First-principles data

PET-OMat-S (machine-learned potential) predicts that cubic PdSn in P2_13, #198 has a volume of 19.3 Å³/atom. Experimentally, PdSn (Pnma) has a volume of 18.74 Å³/atom (diffraction).

r²SCAN+SOC predicts that monoclinic Ga3AlAsSb2P in Pm, #6 has a volume of 25.0 Å³/atom.

PET-MAD-S 1.6 (machine-learned potential) gives SrSnSe2 in Cm a volume of 29.8 Å³/atom.

mBEEF predicts that rhombohedral In2Al3P2Sb3 in R3m, #160 has a volume of 27.8 Å³/atom.

optPBE-vdW predicts that rhombohedral SiCl3 in R-3, #148 has a volume of 29.4 Å³/atom.

rVV10 gives monoclinic NiC2N2SeS in Cm, #8 a volume of 16.8 Å³/atom.

HSE12+SOC predicts that orthorhombic yttrium diboride (YB2) in Cmcm, #63 has a volume of 13.9 Å³/atom. Experiment gives YB2 (P6/mmm) a volume of 11.98 Å³/atom (diffraction).

r2SCAN meta-GGA predicts that monoclinic Ag2Al in C2/m, #12 has a volume of 16.6 Å³/atom.

HSE06 hybrid DFT predicts that CaSWO6 in P3 has a volume of 13.8 Å³/atom.

DFT (PBEsol) gives orthorhombic Cs2H2FCl3 in Fmm2, #42 (-2.4% uniaxial strain along [100]) a volume of 26.9 Å³/atom.

MS1 gives Ca4Te3O in Pm-3m a volume of 29.6 Å³/atom.

r2SCAN meta-GGA gives tetragonal MgZn4Se5 in I-4m2, #119 a volume of 23.4 Å³/atom.

BEEF-vdW predicts that triclinic zinc metagermanate (ZnGeO3) in P-1, #2 has a volume of 14.4 Å³/atom.

DFT (PBEsol) predicts that hexagonal Mg2InN in P6_3/mmc, #194 has a volume of 16.9 Å³/atom.

HISS predicts that rhombohedral MgHg6Te7 in R3m, #160 (+0.8% uniaxial strain along [0001]) has a volume of 34.5 Å³/atom.

DFT-LDA gives monoclinic PdCu2 in C2/m, #12 a volume of 12.0 Å³/atom.